DFT results

Calculations on B substituting for Zn (site 1 of 4) in Cd2Zn4SeTe5 [P1] (1 in 8) with r2SCAN meta-GGA yield a lattice parameter along the a axis of 4.368 Å, a cell parameter along the b axis of 7.561 Å, a c of 11.33 Å, an average distance from the impurity site to the 4 nearest atoms of 2.323 Å and a relative variation of the volume per atom of -2.421 %. With r2SCAN meta-GGA, we obtain for an O substitutional on N (ON) (next to 2 Ga and 2 In) in In2GaAlN4 [Amm2] (with 6.25% oxygen) a lattice parameter along the a axis of 3.327 Å, a cell parameter along the b axis of 6.640 Å, a c of 9.544 Å, an average distance from the impurity site to the 4 nearest atoms of 2.112 Å and a relative variation of the volume per atom of 0.798 %. Calculations on baddeleyite-type TiO2 [P21/c] with HSE06 hybrid DFT yield a lattice parameter along the a axis of 4.796 Å, a cell parameter along the b axis of 4.847 Å and a c of 5.026 Å. Calculations on Te4O9 [R-3] with r2SCAN+D3(BJ) yield a lattice parameter along the a axis of 9.314 Å and a c of 14.49 Å. When Te4O9 (R-3) is measured, a = 9.32, c = 14.486 Å (diffraction). Calculations on Fr2NbSeBr5 [I4mm] with HSE06 hybrid DFT yield a lattice parameter along the a axis of 7.826 Å, a c of 11.35 Å, a mass per unit volume of 4.863 g/cc, a mean nearest-neighbour distance of 2.837 Å and a closest atom–atom distance of 2.305 Å. With r2SCAN meta-GGA, we obtain for Ni6InSn [P-6m2] a lattice parameter along the a axis of 5.263 Å and a c of 4.189 Å. With r2SCAN+D3(BJ), we obtain for an I substitutional on Te (ITe) (site 6 of 7) in Zr3TiSeTe7 [P3m1] (1 in every 21 substituted) a lattice parameter along the a axis of 3.905 Å, a c of 26.61 Å, an average distance from the impurity site to the 3 nearest atoms of 2.996 Å and a relative variation of the volume per atom of 0.748 %. With r2SCAN meta-GGA, we obtain for Ba5Ga2Bi5 [C2/m] a lattice parameter along the a axis of 17.78 Å, a cell parameter along the b axis of 4.793 Å, a c of 13.26 Å, a mass per unit volume of 6.828 g/cc, a mean nearest-neighbour distance of 3.140 Å and a lattice angle β of the conventional cell of 126.3 °.